Simulation summary

Task: estimate the PBE+D3(BJ) result for BiSbSeTe2 (R3m) (remark: without LO-TO splitting).
Answer: highest phonon wavenumber at q = 0 (without LO–TO splitting) 169 cm^-1

Q: What does PBEsol give for LuIn3 (Pm-3m) (remark: without LO-TO splitting)?
A: The highest phonon wavenumber at q = 0 (without LO–TO splitting) is 144 cm^-1.

Task: estimate the PET-OMat-S (machine-learned potential) result for Ga2AlSbAs2 (P3m1) (remark: without LO-TO splitting).
Answer: highest phonon wavenumber at q = 0 (without LO–TO splitting) 320 cm^-1

Q: What does PBEsol give for wurtzite AlP (remark: without LO-TO splitting)?
A: The highest phonon wavenumber at q = 0 (without LO–TO splitting) is 434 cm^-1.

Q: What does PBEsol give for CuPt-ordered InGaSb2 (remark: without LO-TO splitting)?
A: The highest phonon wavenumber at q = 0 (without LO–TO splitting) is 205 cm^-1.

Task: estimate the PBEsol result for In3Bi (Fm-3m) (in the Li3Bi lattice) (remark: without LO-TO splitting).
Answer: highest phonon wavenumber at q = 0 (without LO–TO splitting) 180 cm^-1

Task: estimate the PBEsol result for Zn2STe (R3m) (+2.25% [0001] uniaxial strain, lateral dimensions fixed) (remark: without LO-TO splitting).
Answer: highest phonon wavenumber at q = 0 (without LO–TO splitting) 289 cm^-1

When Si (diamond, Fd-3m) is measured, the highest zone-centre phonon is 519.5 cm⁻¹ (Raman).
Task: estimate the r2SCAN result for bct Si (I4/mmm) (remark: without LO-TO splitting).
Answer: highest phonon wavenumber at q = 0 (without LO–TO splitting) 541 cm^-1

Q: What does PBE give for CdHgS2 (P3m1) (+1% axial strain in the [0001] direction) (remark: without LO-TO splitting)?
A: The highest phonon wavenumber at q = 0 (without LO–TO splitting) is 280 cm^-1.

Task: estimate the PET-OMat-S (machine-learned potential) result for TiAl (P-6m2) (remark: without LO-TO splitting).
Answer: highest phonon wavenumber at q = 0 (without LO–TO splitting) 349 cm^-1

Q: What does MACE-MPA-0 (machine-learned potential) give for LiO3Cl (P2_1/m) (remark: without LO-TO splitting)?
A: The highest phonon wavenumber at q = 0 (without LO–TO splitting) is 950 cm^-1.

Task: estimate the PET-OMat-S (machine-learned potential) result for HgZnSe2 (R3m) (remark: without LO-TO splitting).
Answer: highest phonon wavenumber at q = 0 (without LO–TO splitting) 194 cm^-1

Task: estimate the PET-OMat-S (machine-learned potential) result for Ir3CdN (Pm-3m) (remark: without LO-TO splitting).
Answer: highest phonon wavenumber at q = 0 (without LO–TO splitting) 212 cm^-1

Task: estimate the PBEsol result for Al3GaN4 (Pm-3m) (+2.25% biaxial strain parallel to (001), zero out-of-plane strain) (remark: without LO-TO splitting).
Answer: highest phonon wavenumber at q = 0 (without LO–TO splitting) 659 cm^-1

Q: What does PBEsol give for HfTiO4 (Pmc2_1) (+1.5% biaxial strain parallel to (100), zero out-of-plane strain) (remark: without LO-TO splitting)?
A: The highest phonon wavenumber at q = 0 (without LO–TO splitting) is 945 cm^-1.

Q: What does LDA give for WMoAgAl5 (P4/mmm) (remark: without LO-TO splitting)?
A: The highest phonon wavenumber at q = 0 (without LO–TO splitting) is 361 cm^-1.

Task: estimate the LDA result for BSb (P-6m2) (remark: without LO-TO splitting).
Answer: highest phonon wavenumber at q = 0 (without LO–TO splitting) 734 cm^-1

Experimentally, WSi2 (I4/mmm) has a highest zone-centre phonon of 450 cm⁻¹ (film, Raman scattering).
Task: estimate the PBEsol result for tetragonal WSi2 (I4/mmm) ((001) plane strained biaxially by -0.5%) (remark: without LO-TO splitting).
Answer: highest phonon wavenumber at q = 0 (without LO–TO splitting) 443 cm^-1

Task: estimate the SevenNet-l3i5 (machine-learned potential) result for Zr3C (P6_322) (remark: without LO-TO splitting).
Answer: highest phonon wavenumber at q = 0 (without LO–TO splitting) 436 cm^-1

Q: What does SevenNet-l3i5 (machine-learned potential) give for YAlSi2O7 (C2) (remark: without LO-TO splitting)?
A: The highest phonon wavenumber at q = 0 (without LO–TO splitting) is 960 cm^-1.

As measured, unstrained NiO (R-3m) has a highest zone-centre phonon of 398.6 cm⁻¹ (295 K, infrared reflectivity).
Task: estimate the PBE result for NiO (P4_2/mmc) (+1% axial strain in the [100] direction) (remark: without LO-TO splitting).
Answer: highest phonon wavenumber at q = 0 (without LO–TO splitting) 644 cm^-1

Q: What does PET-OMAD-S (machine-learned potential) give for NiAs-type PtSb (P6_3/mmc) ((11-20) plane strained biaxially by +1%) (remark: without LO-TO splitting)?
A: The highest phonon wavenumber at q = 0 (without LO–TO splitting) is 170 cm^-1.

Q: What does PET-OMat-S (machine-learned potential) give for AlGa3N4 (P3m1) (remark: without LO-TO splitting)?
A: The highest phonon wavenumber at q = 0 (without LO–TO splitting) is 747 cm^-1.

Q: What does MACE-MPA-0 (machine-learned potential) give for Zn2HfTiO6 (C2/m) (remark: without LO-TO splitting)?
A: The highest phonon wavenumber at q = 0 (without LO–TO splitting) is 730 cm^-1.